DFT results

Task: estimate the RPBE+D3 result for ordered Mg$_{0.5}$Zn$_{0.5}$Se in P3m1, no. 156 (uniaxially strained by +2.25% along [11$\bar{2}$0]).
Answer: hole mass (harmonic mean over directions) 0.380 m_e

Task: estimate the r2SCAN+rVV10 result for ordered BaZr$_{0.5}$Ti$_{0.5}$O$_3$ in P4/mmm, no. 123 (uniaxially strained by +2% along [001]) (remark: doubtful).
Answer: hole mass (harmonic mean over directions) 1.424 m_e

Task: estimate the PBEsol result for silica in Cc, no. 9 (uniaxially strained by -2.4% along [010]) (remark: doubtful).
Answer: hole mass (harmonic mean over directions) 2.348 m_e

Task: estimate the revTPSS result for 15R-silicon carbide ((0001) biaxial strain, ε = +2.4%).
Answer: hole mass (harmonic mean over directions) 0.513 m_e, energy relative to the unstrained cell 20.74 meV/atom and mean in-plane stress, positive in tension 13.03 GPa
In experiments on unstrained SiC (α, hexagonal, P63mc), the hole mass is 1 m_e.

Q: What does PBE give for ordered InGa$_{0.5}$Al$_{0.5}$O$_3$ in P$\bar{6}$m2, no. 187 (remark: doubtful)?
A: The hole mass (harmonic mean over directions) is 1.950 m_e.

Q: What does PBEsol give for Cs$_4$Pb$_3$GeBr$_{12}$ in Im$\bar{3}$m, no. 229?
A: The hole mass (harmonic mean over directions) is 0.112 m_e.

Task: estimate the RPBE result for GeSi$_{11}$ in Cm, no. 8.
Answer: hole mass (harmonic mean over directions) 0.252 m_e

Q: What does LDA give for AgCuCl2 in P3m1?
A: The hole mass (harmonic mean over directions) is 0.665 m_e.

Q: What does r²SCAN give for zinc pyroarsenate in C2/m, no. 12 ((010) biaxial strain, ε = +2%)?
A: The hole mass (harmonic mean over directions) is 1.525 m_e, the energy relative to the unstrained cell is 4.785 meV/atom and the mean in-plane stress, positive in tension is 3.362 GPa.

Task: estimate the PBE result for SnSi$_2$O$_6$ in C222, no. 21 (10 GPa) (remark: doubtful).
Answer: hole mass (harmonic mean over directions) 2.836 m_e

Task: estimate the PBEsol result for sodium octafluoroprotactinate(V) in I4/mmm, no. 139 (remark: doubtful).
Answer: hole mass (harmonic mean over directions) 3.063 m_e

Q: What does r²SCAN give for Ga2Al2AsSb3 in R3m (-1.5% uniaxial strain along [0001])?
A: The hole mass (harmonic mean over directions) is 0.140 m_e.

Q: What does PBEsol give for Cs2PbSnCl6 in P4/m (-1% uniaxial strain along [110])?
A: The hole mass (harmonic mean over directions) is 0.169 m_e, the energy relative to the unstrained cell is 0.577 meV/atom and the uniaxial stress, positive in tension is -0.382 GPa.

Task: estimate the LDA result for Cs2AgSbCl6 double perovskite in Fm-3m (+2% biaxial strain in the (110) plane).
Answer: hole mass (harmonic mean over directions) 0.342 m_e

Task: estimate the LDA result for Sc$_6$InN$_7$ in Immm, no. 71 (sheared by +6.75% between the [100] and [001] axes) (remark: doubtful: the gap is so narrow that the bands may be inverted).
Answer: hole mass (harmonic mean over directions) 0.484 m_e

Task: estimate the AM05 result for MgGaAlO$_4$ in Imma, no. 74.
Answer: hole mass (harmonic mean over directions) 1.633 m_e

Task: estimate the r²SCAN result for HfTiSi2O8 in Pmmm (-4.5% biaxial strain in the (010) plane).
Answer: hole mass (harmonic mean over directions) 2.091 m_e and mean in-plane stress, positive in tension -38.02 GPa

Q: What does PBE+D3(BJ) give for SnPtS$_4$ in C2/m, no. 12 (remark: doubtful)?
A: The hole mass (harmonic mean over directions) is 0.594 m_e.

Task: estimate the PBE result for HfZrO4 in P-4m2 (remark: doubtful).
Answer: hole mass (harmonic mean over directions) 1.583 m_e

Task: estimate the GFN1-xTB (tight binding) result for a sheet of WMoSe4 (+1.6% biaxial strain in its plane) (remark: doubtful).
Answer: hole mass (harmonic mean over directions) 0.942 m_e

Task: estimate the GFN1-xTB (tight binding) result for rutile titanium dioxide (ε$_{biax}$ = +1.5% in the (001) plane, all other strains zero).
Answer: hole mass (harmonic mean over directions) 0.882 m_e, energy relative to the unstrained cell 3.662 meV/atom and mean in-plane stress, positive in tension 4.020 GPa
Experiment gives unstrained TiO2 (anatase, I41/amd) a hole mass of 0.8 m_e (298 K).

Q: What does mBJ give for Ga$_2$BSbAs$_2$ in P3m1, no. 156?
A: The hole mass (harmonic mean over directions) is 0.198 m_e.

Q: What does PBEsol give for TiMn$_3$O$_6$ in R3, no. 146?
A: The hole mass (harmonic mean over directions) is 1.112 m_e and the largest spin moment on one atom is 3.693 μB.

Q: What does PBEsol give for ScInN2 in Fd-3m?
A: The hole mass (harmonic mean over directions) is 0.627 m_e, the shear modulus (Hill average) is 109.8 GPa, the Young's modulus (Hill average) is 277.7 GPa, the highest zone-centre vibration of the computed cell is 585.8 cm⁻¹, the energy relative to the R-3m order is 3.598 meV/atom and the Poisson's ratio (Hill average) is 0.264.

Task: estimate the PBEsol result for In$_2$GaAl$_3$N$_6$ in P31m, no. 157.
Answer: hole mass (harmonic mean over directions) 0.456 m_e

Q: What does PBE give for RbSrI$_3$ in Pnma, no. 62 (remark: doubtful)?
A: The hole mass (harmonic mean over directions) is 1.778 m_e.

Task: estimate the PBEsol result for lead zirconate in Amm2, no. 38.
Answer: hole mass (harmonic mean over directions) 0.575 m_e

Q: What does PBEsol give for titanium orthosilicate in F$\bar{4}$3m, no. 216 (remark: doubtful)?
A: The hole mass (harmonic mean over directions) is 1.642 m_e.

Task: estimate the GFN1-xTB (tight binding) result for GeC$_7$ in P$\bar{4}$3m, no. 215 ((001) biaxial strain, ε = -0.5%).
Answer: hole mass (harmonic mean over directions) 0.463 m_e, energy relative to the unstrained cell 0.869 meV/atom and mean in-plane stress, positive in tension -3.922 GPa

Q: What does r²SCAN give for ordered AgTa$_{0.5}$Nb$_{0.5}$O$_3$ in C2, no. 5 (remark: doubtful: the cells may differ in a second way, such as a distortion that only some of them made, so their differences needn't come from the stated change)?
A: The hole mass (harmonic mean over directions) is 1.345 m_e.

Task: estimate the PBE result for SrHgPbSe$_3$ in P$\bar{6}$, no. 174.
Answer: hole mass (harmonic mean over directions) 0.670 m_e

Task: estimate the GFN1-xTB (tight binding) result for 2H-tungsten diselenide in P6$_3$/mmc, no. 194.
Answer: hole mass (harmonic mean over directions) 0.771 m_e
As measured, WSe2 (1H monolayer, P63/mmc) has a hole mass of 0.4 m_e (monolayer, doped, scanning SET compressibility).